SrGe2As2 [P42mc]
functional: r²SCAN
magnetic moment: 0.00 μB per atom

Hg2CdSe2S [Cmc21]
functional: r2SCAN+rVV10
volume: 27.6 Å³ per atom

aluminum oxide Al32O47 [C2]
functional: r²SCAN
density: 3.95 g/cm³
energy above competing phases: 25 meV/atom
cohesive energy: 6.40 eV/atom

Zr3NiRuRhIn3 [P-6]
functional: anisotropic Eliashberg theory in r2SCAN
superconducting temperature by anisotropic Eliashberg theory in r2SCAN: 5.4 K

molybdenum technetium beryllium silicide MoTc4BeSi2 [I4/mcm], (001) slab
functional: r²SCAN
surface energy: 2.36 J/m²

AgNO3 (lunar caustic) [R3c], (11-20) slab
functional: r2SCAN+rVV10
ionization energy: 6.84 eV

copper silver phosphide CuAgP4 [P21/c], (100) slab
functional: r²SCAN
surface energy: 0.42 J/m²

YCo2B2 [I4/mmm]
functional: r²SCAN
density: 6.45 g/cm³
energy above competing phases: -48 meV/atom
cohesive energy: 5.70 eV/atom
states at Fermi level: 0.30 per eV per atom

protactinium tin nitride Pa3SnN4 [P4/mmm]
functional: r²SCAN
density: 10.33 g/cm³
energy above competing phases: -56 meV/atom
cohesive energy: 6.94 eV/atom
states at Fermi level: 0.142 per eV per atom

vacancy-ordered double perovskite potassium hexachlorotitanate(IV) [Fm-3m]
functional: r2SCAN+U+rVV10
formation energy: -2.04 eV per atom
experiment: formation enthalpy -1747 kJ/mol

PbSb2O6-type SrSb2O6 [P-31m]
functional: r2SCAN+rVV10
volume: 14.3 Å³ per atom
experiment: volume 14.35 Å³/atom (294 K, diffraction)

FePt2SbO8 [P2]
functional: Boltzmann equation in the hybrid HSE06
remark: without scattering by spins
ratio of the best direction's lattice thermal conductivity to the worst's at 300 K by the Boltzmann equation in HSE06: 1.18
lattice thermal conductivity in its worst direction at 300 K by the Boltzmann equation in HSE06: 32.65 W/(m K)
mean lattice thermal conductivity in HSE06 at 300 K: 36.1 W/(m K)

KCaLa(O2)F4 [Cm]
functional: HSE06
scattering efficiency of the strongest Raman line above 50 cm⁻¹ in HSE06: 19.7 10⁻⁹ per cm and steradian
scattering efficiency of all the Raman lines above 50 cm⁻¹, longitudinal ones aside, in HSE06: 80.2 10⁻⁹ per cm and steradian
share of the strongest Raman line in the spectrum's area, in HSE06: 25 %
highest vibration at Γ, without the longitudinal shift, in HSE06: 956 cm⁻¹

titanium molybdenum carbide Ti3MoC4 [R-3m]
functional: r²SCAN
volume: 10.1 Å³ per atom

Mo8O15N [P1]
functional: r²SCAN
resistivity times mean free path: 27.3 10⁻¹⁶ Ω m²
resistivity times mean free path, along the best axis: 21.8 10⁻¹⁶ Ω m²
resistivity times mean free path, along the worst axis: 35.4 10⁻¹⁶ Ω m²
spin polarisation of the current, negative for the minority spin: 0.00 %

LuHO [F-43m]
functional: r²SCAN
bulk modulus: 146 GPa